Calculated properties

Crystal & Symmetry & Case & Theory & Remark & Result & observed \\
\hline
SrCa$_{5}$Cd$_{2}$O$_{8}$ & Cmmm & carriers: electrons & HSE & - & smallest principal electron effective mass (HSE06) 0.32 mₑ; largest principal electron effective mass (HSE06) 0.38 mₑ; assured m*$_{DOS}$,e (HSE06) 0.35 mₑ; HSE06 Fermi surface complexity factor for electrons 1; assured HSE06 conduction-band complexity factor 1; minimum vertical separation between the two lowest conduction bands near the CBM (HSE06) 1.91 eV & - \\
LaIr2Si2 & I4/mmm & - & r2SCAN+rVV10 & - & bulk modulus B 162 GPa & - \\
V2WRe4Al & I4/mmm & (116) surface & r²SCAN & - & work function φ 4.6 eV & - \\
NiCuIn$_{3}$ (11$\bar{2}$0) & P3m1 & sites: 1 & RPA, on RPBE's structures & relaxed again to a volume 10% larger than its try's & adsorption energy ΔE$_{ads}$ of H at the random-phase approximation (RPA) level 0.02 eV; CO adsorption energy (RPA) -0.87 eV; RPA relative adsorption energy E$_{ad}$(H) − E$_{ad}$(CO) 0.89 eV & - \\
Sc$_{2}$NiSi & Fm$\bar{3}$m & - & r2SCAN+rVV10 & - & total magnetic moment per atom 0.0 μ_B/atom & - \\
CsCu$_{2}$VTe$_{4}$ & Pma2 & - & r²SCAN & - & modulus of elasticity in shear 10 GPa; E 25 GPa & - \\
Ba$_{3}$AcAl$_{8}$ & Pmma & - & r²SCAN & - & bulk modulus B 42 GPa & - \\
Cs$_{2}$K$_{2}$PdTe$_{2}$Cl$_{2}$ & Cmmm & - & r2SCAN+rVV10 & - & heat of formation -1.5 eV per atom & - \\
MnHf$_{3}$Se$_{7}$ & R$\bar{3}$ & - & HSE & - & theoretical smallest valence-to-conduction band separation at the same k-point 1.83 eV & - \\
Ir3Si & P4/mbm & - & r²SCAN & - & theoretical bandgap 0.0 eV & - \\
CsRbBa$_{3}$IrTa$_{3}$O$_{13}$ & Cmcm & - & r2SCAN+rVV10 & - & volume 14 Å³/atom & - \\
TcPt$_{4}$ & R$\bar{3}$m & - & r²SCAN & - & volume 15 Å³/atom & - \\
tetragonal Sr2NiRuO6 & I4/m & - & r²SCAN & the magnetic order is undecided & total magnetic moment per atom 0.4 μ_B/atom & - \\
In(SeO$_{4}$)(OH) & P2$_{1}$/c & - & HSE06+D3 & - & theoretical smallest valence-to-conduction band separation at the same k-point 4.65 eV; theoretical SOC-corrected band gap 4.64 eV; density 4.56 g cm⁻³; signed distance to the hull of all other phases (positive above) -20 meV/atom & - \\
NaTiSe$_{4}$ & P2$_{1}$/c & - & r²SCAN & - & modulus of elasticity in shear 12 GPa; E 31 GPa & - \\
RbHf2TiN4 & R3m & - & r²SCAN & - & density 8.71 g cm⁻³; cohesive energy E$_{c}$ 6.19 eV per atom; N(E$_{F}$) 0.276 per eV per atom & - \\
SrWO$_{4}$ & I4$_{1}$/amd & - & r2SCAN+rVV10 & - & bulk modulus B 73 GPa & SrWO4 (scheelite, I41/a): bulk modulus = 63 GPa (powder, ADXRD in diamond-anvil cell) \\
Na$_{7}$Mg$_{8}$CdOF$_{23}$ (010) & Pm & alternative termination & r2SCAN+rVV10 & - & surface energy per unit area 0.9 J/m2 & - \\
NaBiSiO$_{5}$ (001) & P$\bar{1}$ & on: anion & r²SCAN & - & H adsorption energy at an anion site -2.41 eV & - \\
Tl3In3Al2S8 & Cc & - & r2SCAN+rVV10 & - & density 5.08 g cm⁻³; signed distance to the hull of all other phases (positive above) 44 meV/atom; cohesive energy E$_{c}$ 3.78 eV per atom & - \\
SrAlGeN3 & Cc & (010) surface & DD-RSH-CAM, as a correction to r2SCAN & - & E$_{vac}$ − E$_{VBM}$ (DD-RSH-CAM, lowest-energy surface) 5.53 eV; DD-RSH-CAM electron affinity 0.63 eV & - \\
Co$_{2}$As$_{2}$O$_{7}$ & P2$_{1}$/c & - & r²SCAN & - & bulk modulus B 102 GPa & - \\
K2Y4Sn2S11 & P4/ncc & P on S's site & r2SCAN+rVV10, against HSE06's band edges & - & distance of the deepest charge transition level from the closer band edge 1.06 eV; donor ionization energy 1.32 eV; dopant acceptor level above the VBM 1.66 eV & - \\
YAl$_{2}$Si$_{2}$ (01$\bar{1}$3) & P$\bar{3}$m1 & - & r²SCAN & - & surface energy per unit area 0.9 J/m2 & - \\